{"formula": "InAl₃PAs₃", "sg": "No. 25", "case": "[010] axis strained uniaxially by -3%", "xc": "PET-MAD-S 1.6 (machine-learned potential)", "volume [Å³ per atom]": 23.2}
{"formula": "InGa3BSb5", "sg": "R3m", "xc": "r²SCAN+SOC", "volume [Å³ per atom]": 27.9}
{"formula": "Zr3N4", "sg": "Fd-3m", "xc": "PBE0", "volume [Å³ per atom]": 13.5, "expt.": "Zr3N4 (I-43d): volume 10.94 Å³/atom (diffraction)"}
{"formula": "NbWGeC3", "sg": "P3m1", "xc": "BEEF-vdW", "volume [Å³ per atom]": 13.2}
{"formula": "ScCdAg₂", "sg": "No. 99", "xc": "LDA", "volume [Å³ per atom]": 18.1}
{"formula": "NiCoO₂", "sg": "No. 166", "case": "(0001) biaxial strain, ε = +2.4%", "xc": "PBEsol", "volume [Å³ per atom]": 9.6}
{"formula": "ScAuSe2", "sg": "R-3m", "xc": "PBEsol", "volume [Å³ per atom]": 25.2}
{"formula": "Cr₂Sn", "sg": "No. 139", "xc": "HSE06", "volume [Å³ per atom]": 14.0}
{"formula": "Mg₂ZnO₃", "sg": "No. 36", "xc": "LDA", "volume [Å³ per atom]": 11.6}
{"formula": "In₃Ga₂B₂P₇", "sg": "No. 160", "xc": "r2SCAN", "volume [Å³ per atom]": 20.1}
{"formula": "Cs₂ZrCl₄Br₂", "sg": "No. 12", "xc": "HSE06", "volume [Å³ per atom]": 35.1}
{"formula": "FeRuRh₁₀", "sg": "No. 12", "xc": "r2SCAN", "remark": "not the ground state", "volume [Å³ per atom]": 13.6}
{"formula": "PtPd₂Cu", "sg": "No. 65", "xc": "EAM (force field)", "volume [Å³ per atom]": 13.9}
{"formula": "Si₆CSn₂Ge₃", "sg": "No. 5", "case": "(001) biaxial strain, ε = +0.8%", "xc": "PBEsol", "volume [Å³ per atom]": 20.7}
{"formula": "Nb₃Ru", "sg": "No. 223", "xc": "MS2", "volume [Å³ per atom]": 16.8}
{"formula": "HgZn₃SeTe₃", "sg": "No. 160", "case": "3 GPa", "xc": "PET-MAD-S 1.6 (machine-learned potential)", "volume [Å³ per atom]": 27.1}